Computed values

| Formula | Space group | Case | Theory | Theoretical energy band gap [eV] | experimental value |
|---|---|---|---|---|---|
| epsilon-TiH2 | I4/mmm | at 12 GPa | r2SCAN+rVV10 | 0.00 | TiH2 (Fm-3m) at ambient pressure: band gap 0 eV (metallic, no gap) |
| ilmenite-type MgTiO₃ | - | under 2.5 GPa pressure | DFT-PBEsol | 3.61 | MgTiO3 (R-3) at ambient pressure: band gap 3.7 eV (298 K) |
| IrRhPt2 | P3m1 | on the lattice of IrRhAl2 | DFT-r2SCAN | 0.00 | - |
| rock-salt SrTe | Fm-3m | -0.8% biaxial strain in the (001) plane | GW (G0W0@PBE) | 2.73 | unstrained SrTe (Fm-3m): smallest direct gap 3.6 eV (optical spectroscopy) |